DFT-PBEsol gives a neutral O vacancy in rutile SnO2 (P42/mnm) (24-atom cell) a mean outward shift of the defect site's first shell of neighbours of -0.061 Å and a largest shift of a host atom of 0.078 Å. DFT-PBEsol predicts that a (11-20)-oriented surface of CuSTeZn (R3m, #160) (slab thickness = 7.6 Å) has a surface energy of 0.45 J/m2. DFT-PBE gives nickel on the gold site (Ni_Au) in AuLi3 (Fm-3m, #225) (substitution level 1/8) a lattice constant a of 6.289 Å, a mean distance from the doped site to its 8 nearest neighbours of 2.661 Å and a change in volume per atom of -1.422 %. DFT-r2SCAN predicts that a (100)-oriented surface of Ge2Ru2Th (I4/mmm, #139) (slab thickness = 4.2 Å) has a work function of 4.41 eV. MACE-MPA-0 (machine-learned potential) predicts that ordered Sn0.5Si0.5O2 (C2, #5) has a volume of 19.6 Å³/atom. DFT-PBEsol predicts that a two-dimensional crystal of carbon has a work function of 4.31 eV. PET-OMat-S (machine-learned potential) predicts that a (001)-oriented surface of ε-iron monosilicide (slab thickness = 8.8 Å) has a surface energy of 2.22 J/m2. r2SCAN+D3(BJ) predicts that monoclinic tantalum(IV) telluride (C2/m, #12) has a volume of 26.5 Å³/atom. As measured, it has a volume of 26.32 Å³/atom (diffraction). DFT (LDA) gives a neutral rhodium monovacancy (V_Rh) in Ir3Rh (I4/mmm, #139) (periodic cell with 32 atoms) a density of states within about 0.4 eV of the Fermi level of 1.034 states/eV per atom. BLYP gives Ag8F3O (P-3m1, #164) a volume of 16.3 Å³/atom. DFT-PBEsol gives GeN8SiSn4 (Pm, #6) a calculated widest gap near the Fermi level of 0.742 eV and a calculated gap between filled and empty levels of 0.742 eV. DFT-PBEsol predicts that a neutral magnesium monovacancy (V_Mg) (site 3 of 3) in AlMg7 (P-6m2, #187) (supercell of 48 atoms, under aluminum-rich conditions) (remark: doubtful) has a formation energy of 0.69 eV.